We ran PET-OMat-S (machine-learned potential) on Cd3MgCu2O6 (space group P31m) and found that its lowest optical phonon at the zone centre (negative if imaginary) is 66.17 cm⁻¹. We ran RPBE on W3MoO12 (space group I4mm) (at 6 GPa) and found that its volume is 14.1 Å³/atom. We ran DFT (PBE) on ordered Cd$_{0.5}$Zn$_{0.5}$MnTe$_2$ (space group Cm) ((001) in-plane biaxial strain of -2%) and found that its magnetic moment is 1.25 μB/atom. When HfAl$_2$BaO$_6$ (space group P4/mmm) is calculated with DFT (r2SCAN), the calculated smallest direct gap is 2.976 eV. We ran GFN1-xTB (tight binding) on ordered Ge$_{0.25}$Si$_{0.75}$ (space group R3m) and found that its volume is 22.5 Å³/atom. When ordered InP$_{0.25}$As$_{0.25}$Sb$_{0.5}$ (space group Fmm2) is calculated with DFT-LDA, the density is 5.638 g/cm³ and the mean distance to the nearest neighbour is 2.627 Å. We ran PBE+D3(BJ) on VInSe$_4$ (space group Pmn2$_1$) (+1.6% (001) biaxial strain, out-of-plane dimension fixed) and found that its mean distance to the nearest neighbour is 2.524 Å, its shortest distance from V to its first shell of neighbours is 2.415 Å and its longest distance from V to its first shell of neighbours is 2.550 Å. When Li2AsBiO6 (space group R3) is calculated with B3LYP, the calculated band gap is 3.44 eV. When CoLiCsF$_4$ (space group P4/mmm) (P = 3 GPa) is calculated with DFT (r2SCAN), the change in volume is -6.524 %. We ran DFT (PBEsol) on CsLuC2O6 (space group C2/c) (at 10 GPa) and found that its volume is 12.0 Å³/atom. When ordered Cs$_{0.5}$Rb$_{0.5}$PbBr$_3$ (space group P4/mmm) is calculated with DFT (PBEsol), the formation energy is -1.38 eV/atom. When sodium hexafluorochromate(III) (space group P2$_1$/c) is calculated with PBE+U, the formation energy is -3.08 eV/atom. We ran PBE0@PBE on a sheet of WTe2 and found that its calculated smallest direct gap is 2.100 eV. When FeSc$_2$Hf (space group P4/mmm) is calculated with PET-OMat-S (machine-learned potential), the formation energy is 0.01 eV/atom. We ran RPBE on a 2D sheet of ReSeTe and found that its density of states within about 0.2 eV of the Fermi level is 0.749 states/eV per atom. When Fe3O4 (Fd-3m) is measured, the volume is 10.56 Å³/atom (diffraction). When magnetite (ferroferric oxide) is calculated with PET-OMat-S (machine-learned potential), the volume is 11.2 Å³/atom. When InAlGa2P4 (space group Cm) is calculated with DFT (PBE), the formation energy is -0.40 eV/atom. We ran DFT (PBEsol) on VTi$_6$C$_2$N$_5$ (space group R3m) ((0001) in-plane biaxial strain of +1%) and found that its density of states within about 0.4 eV of the Fermi level is 0.397 states/eV per atom, its energy relative to the unstrained cell is 3.341 meV/atom and its mean in-plane stress, positive in tension is 5.788 GPa. When Y2FeAlO6 (space group Fm-3m) (at 20 GPa) is calculated with LAK, the density of states within about 0.2 eV of the Fermi level is 0.376 states/eV per atom, the spin polarisation near the Fermi level is -100 % and the largest spin moment on one atom is 0.878 μB. We ran PET-OMat-S (machine-learned potential) on Li2Zn (space group P6/mmm) and found that its bulk modulus is 28 GPa. When a 2D sheet of ordered W$_{0.25}$Mo$_{0.75}$O$_3$ (biaxial in-plane strain ε = +1%) is calculated with DFT-LDA (remark: doubtful), the ionization potential is 8.93 eV. We ran revPBE+D3 on ordered CuIn$_{0.5}$Al$_{0.5}$O$_2$ (space group P312) and found that its electron effective mass is 0.49 m_e. When ordered Mn$_3$Sn$_{0.5}$Ge$_{0.5}$C (space group P4/mmm) is calculated with PW91, the largest spin moment on one atom is 1.232 μB. When IrMoO4 (space group Cmmm) is calculated with DFT (PBE) (remark: not the ground state; doubtful), the largest spin moment on one atom is 0.615 μB.